At the r²SCAN+rVV10 level, PdMgO$_{3}$ [C2/m] shows a density of 5.31 g/cm³, a decomposition energy (negative if stable) of 66 meV/atom and an energy of cohesion of 4.45 eV/atom.
According to r2SCAN, rubidium germanium chloride [Pnma] has an E$_{form}$ of -1.46 eV/atom.
At the r2SCAN level, Ge$_{2}$SbAs$_{3}$ [Pbam] shows a bulk elastic modulus of 19 GPa.
According to r2SCAN, V$_{4}$CP$_{3}$ [P6$_{3}$/mmc] has a net magnetic moment μ of 0.00 μB/atom.
At the r²SCAN+rVV10 level, TaPd2 [Immm] shows a bulk elastic modulus of 233 GPa.
According to r²SCAN+rVV10, ReMgB$_{4}$ [Pbam] (spin-unpolarized) has an E$_{form}$ of -0.22 eV/atom.
Measurements on B2O3 (phase not stated) find a mean surface energy of 0.096 J/m² (solid). At the r2SCAN level, the (110) surface plane of boron trioxide [I2$_{1}$3] (alt. termination) (remark: may be polar) shows a specific surface energy of 0.46 J/m².
According to r²SCAN+rVV10, the (10$\bar{1}$3) surface plane of TcMo [P$\bar{3}$m1] has a specific surface energy of 3.36 J/m².
According to r2SCAN, the (110) surface of Cs2Cu2GeSe4 [Ibam] has an ionization potential (IP) of 3.77 eV.
At the r²SCAN+rVV10 level, AlCdSiAs$_{3}$ [Cm] shows a bulk elastic modulus of 72 GPa.
At the Boltzmann equation in PET-MAD, on a structure that the potential relaxed and DFT didn't level, BiLa$_{3}$Se$_{3}$ [Pm$\bar{3}$m] (temperature: 300, grain: 50) shows a mean relative phonon linewidth at 300 K (BTE, machine-learning potential) of 14.53 %.
At the Boltzmann transport at a constant relaxation time (r²SCAN's bands fitted to HSE06's, with spin-orbit coupling) level, NaGeTe$_{2}$ [P2/c] (temperature: 600, bands: hse06, doping: 21) shows a CRTA Seebeck coefficient α at an n-type doping level of 10²¹ cm⁻³ and 600 K of -71 μV/K, an electron conductivity effective mass at n = 10²¹ cm⁻³ and 600 K of 0.93 mₑ, an electron complexity factor at 600 K and n = 10²¹ cm⁻³ of 1.5, a (S²σ)_max for electron doping (CRTA, τ = 10 fs, T = 600 K) of 20.1 μW/(cm K²), a maximum n-type power factor along the best axis at 600 K (τ = 10 fs) of 42.8 μW/(cm K²) and an n-type PF_best/PF_worst at 600 K and the optimal doping for the best axis of 6.9.
At the r²SCAN+rVV10 level, TeSe [P4/nmm] shows a spectral width of the transparent region above the lowest plasmon frequency of 0.02 eV, a hyperbolic window width ΔE of 0.98 eV, a chroma C* of 8, a L* colour parameter of 84, a redness (a*) of 5 and a color coordinate b* of -6.
Experiment gives Lu2Ge2O7 (P41212) a volume of 12.57 Å³/atom (diffraction). According to HSE06, pyrochlore lutetium pyrogermanate has an average volume per atom of 10.8 A^3/atom.
At the r2SCAN level, the (40$\bar{4}$1) surface plane of Ta$_{3}$HfN$_{4}$ [P$\bar{6}$m2] shows a specific surface energy of 2.67 J/m².
At the r²SCAN+U level, LaNpO4 [P4/mmm] (remark: the magnetic order is undecided) shows a net magnetic moment μ of 0.33 μB/atom.
According to Boltzmann equation in PET-OMat, on a structure that the potential relaxed and DFT didn't, WNaO$_{2}$ [R$\bar{3}$m] (temperature: 300) has an orientationally averaged κ$_{ph}$ at T = 300 K from the BTE with MLIP force constants of 13.27 W m⁻¹ K⁻¹, a largest principal value of the lattice thermal conductivity tensor at 300 K (machine learning interatomic potential, phonon BTE) of 18.58 W m⁻¹ K⁻¹, a phonon thermal conductivity κ$_{ph}$ in the direction where it is lowest, from the Boltzmann equation with an ML potential at 300 K of 2.65 W m⁻¹ K⁻¹, a ratio of κ$_{L}$ along the most conductive direction to that along the least conductive at 300 K (Boltzmann transport, ML interatomic potential) of 7.03, an isotropic average of κ$_{l}$ at 300 K in the absence of isotopic disorder (MLFF-based Boltzmann transport calculation) of 13.40 W m⁻¹ K⁻¹ and a mean relative phonon linewidth at 300 K (BTE, machine-learning potential) of 1.84 %.
At the r²SCAN+rVV10 level, Au6Sn7Si3P12 [R3] shows an average volume per atom of 20.9 A^3/atom.
At the PBEsol level, ReNbTa [I4mm] shows a density of 15.48 g/cm³, a decomposition energy (negative if stable) of 7 meV/atom and a total DOS at the Fermi energy of 0.38 per eV per atom.
According to DD-r²SCANH, AlMgF$_{5}$ [C2/c] has a DD-r²SCANH E$_{g}$(min. direct) − E$_{g}$(fundamental) of 0.00 eV.
According to r²SCAN+D4, C16H20B2N2 [P21/c] has a density of 1.23 g/cm³ and a decomposition energy (negative if stable) of 304 meV/atom.
At the r²SCAN+rVV10 level, NH$_{4}$Zn$_{4}$RhZr$_{3}$F$_{24}$ [P1] shows a bulk elastic modulus of 26 GPa.
Experiment gives AgIn5S8 (alloy, Fd-3m) a thermal conductivity of 2.6 W/(m K) (300 K, absolute steady-state method). According to Boltzmann equation in r²SCAN, AgIn5S8 [F-43m] (temperature: 300) has a directionally averaged lattice thermal conductivity κ$_{L}$ at 300 K from the r2SCAN phonon BTE of 2.29 W m⁻¹ K⁻¹, a minimum over directions of the lattice thermal conductivity κ$_{l}$ at 300 K from r2SCAN Boltzmann transport of 2.29 W m⁻¹ K⁻¹, a lattice thermal conductivity anisotropy ratio κ$_{max}$/κ$_{min}$ at 300 K (BTE, r2SCAN) of 1.00, a ⟨Γ/ω⟩ (phonon BTE, r2SCAN, 300 K) of 3.11 % and a Wigner coherence term as a fraction of the total lattice thermal conductivity at 300 K (r2SCAN, Boltzmann transport) of 10.93 %.
At the AMSET without the carriers' screening of phonons (r²SCAN's bands fitted to HSE06's, with spin-orbit coupling) level, As$_{2}$SeS$_{2}$ [P2$_{1}$/c] shows an n-type carrier mobility at 600 K computed with AMSET of 23 cm2/V·s, a peak n-type thermoelectric power factor S²σ at 600 K from AMSET of 6.8 μW/(cm K²), an n-type Seebeck coefficient S (10¹⁹ cm⁻³, 600 K, AMSET) of -341 μV/K, a peak n-type ZT at 600 K with an assumed lattice thermal conductivity of 0.33, an electron mobility μ$_{e}$ at 600 K along the second-highest-mobility axis (AMSET) of 13 cm2/V·s and a Fröhlich scattering rate for electrons in the pristine material at 600 K of 122.1 per ps.